Benchmark for theta-CuAl2

Bulk modulus. Calculations give 99.3 GPa with rev-vdW-DF2, 100 GPa with vdW-DF3-opt2, 111 GPa with MS2, 103 GPa with PBEsol, Reuss's bound at 300 K, on the crystal relaxed again in that, 119 GPa with r2SCAN+D4, 116 GPa with DFT (LDA), 97.3 GPa with BEEF-vdW, 103 GPa with DFT-HSE06, 115 GPa with DFT-r2SCAN, 117 GPa with SCAN, 91.3 GPa with PET-OMAD, Reuss's bound at 300 K, on a structure that the potential relaxed and DFT didn't, 108.7 GPa with DFT-PBEsol, 118 GPa with revPBE+D3 and 100 GPa with DFT-PBE. Measurements give 113.4 GPa (4.2 K, ultrasonic pulse-echo) and 117 GPa (powder, equation of state fit).

Thermal expansion at 300 K. Calculations give 14.7 10⁻⁶/K with DFT-r2SCAN, 14.8 10⁻⁶/K with DFT-PBEsol and 18.18 10⁻⁶/K with PET-OMAD-S (machine-learned potential). Measurements give 16.1 10⁻⁶/K.

Resistivity at 300 K. Calculations give 5.58 μΩ cm with DFT-r2SCAN, 5.093 μΩ cm with DFT-PBEsol and 5.58 μΩ cm with phonons alone in r2SCAN, at 300 K. In the lab it is 6 μΩ cm, 7 μΩ cm (θ, body-centred tetragonal, 293 K), 6.5 μΩ cm (295 K) and 8 μΩ cm (body-centered tetragonal).